Calculated properties

GGA-PBE predicts that MoHfV2Se8 (space group Cmmm) has an enthalpy of formation of -0.60 eV/atom.
SCAN predicts that NiFe3B4 (space group Pmn21) (remark: doubtful: it includes the strain energy of another functional's geometry) has an enthalpy of formation of -0.25 eV/atom.
GGA-PBEsol gives Lu2YCeO6 (space group R32) an enthalpy of formation of -3.53 eV/atom.
PET-OMat-S (machine-learned potential) predicts that Nb5As6 (space group P63/mcm) has an enthalpy of formation of -0.36 eV/atom.
r²SCAN predicts that LiNa4F5 (space group I4/mmm) has an enthalpy of formation of -2.96 eV/atom.
GGA-PBEsol predicts that Ba2RbCsCl6 (space group P4/mmm) has an enthalpy of formation of -2.27 eV/atom.
r2SCAN+rVV10 gives zinc-blende PbTe (space group F-43m) an enthalpy of formation of -0.19 eV/atom. In experiments on PbTe (Fm-3m), the formation enthalpy is -70.6 kJ/mol (at 298 K).
r2SCAN+D3(BJ) gives W3NbS8 (space group Pm) an enthalpy of formation of -0.88 eV/atom.